In the lab, HfO2 (monoclinic, P21/c) shows a smallest direct gap of 5.61 eV (powder, 300 K, diffuse reflectance). We ran DFT-LDA on polar orthorhombic HfO2 in Pca2_1, no. 29 and found that its theoretical smallest direct gap is 4.558 eV. Experimentally, Cd0.25Zn0.75Se (alloy, F-43m) has a band gap of 2.46 eV (film, 15 K, photoluminescence). When ordered Cd0.25Zn0.75Se in P-4m2, no. 115 (biaxially strained by -0.75% in the (110) plane) is calculated with MS-PBEl, the theoretical smallest direct gap is 1.303 eV. When Ba2ZnF6 in P-3m1 is calculated with mBJ, the theoretical smallest direct gap is 7.610 eV. We ran hybrid DFT (HSE06) on Al3 As3 In4 Sb4 in R3m, no. 160 (at the lattice parameters of Ga4Al3Sb4As3) and found that its theoretical smallest direct gap is 0.314 eV. We ran LAK on Ba3MgTa2O9 in P-3m1 and found that its theoretical smallest direct gap is 4.339 eV. When Al3 Ga1 In2 P6 in C222, no. 21 is calculated with SOGGA11-X, the theoretical smallest direct gap is 4.207 eV. When cristobalite-type AlPO4 in I-4, no. 82 (biaxially strained by -1% in the (001) plane) is calculated with B1WC, the theoretical smallest direct gap is 7.553 eV, the energy relative to the unstrained cell is 0.668 meV/atom and the mean in-plane stress, positive in tension is -0.358 GPa. When H2 K2 S1 in I4/mmm, no. 139 is calculated with rSCAN, the theoretical smallest direct gap is 4.028 eV.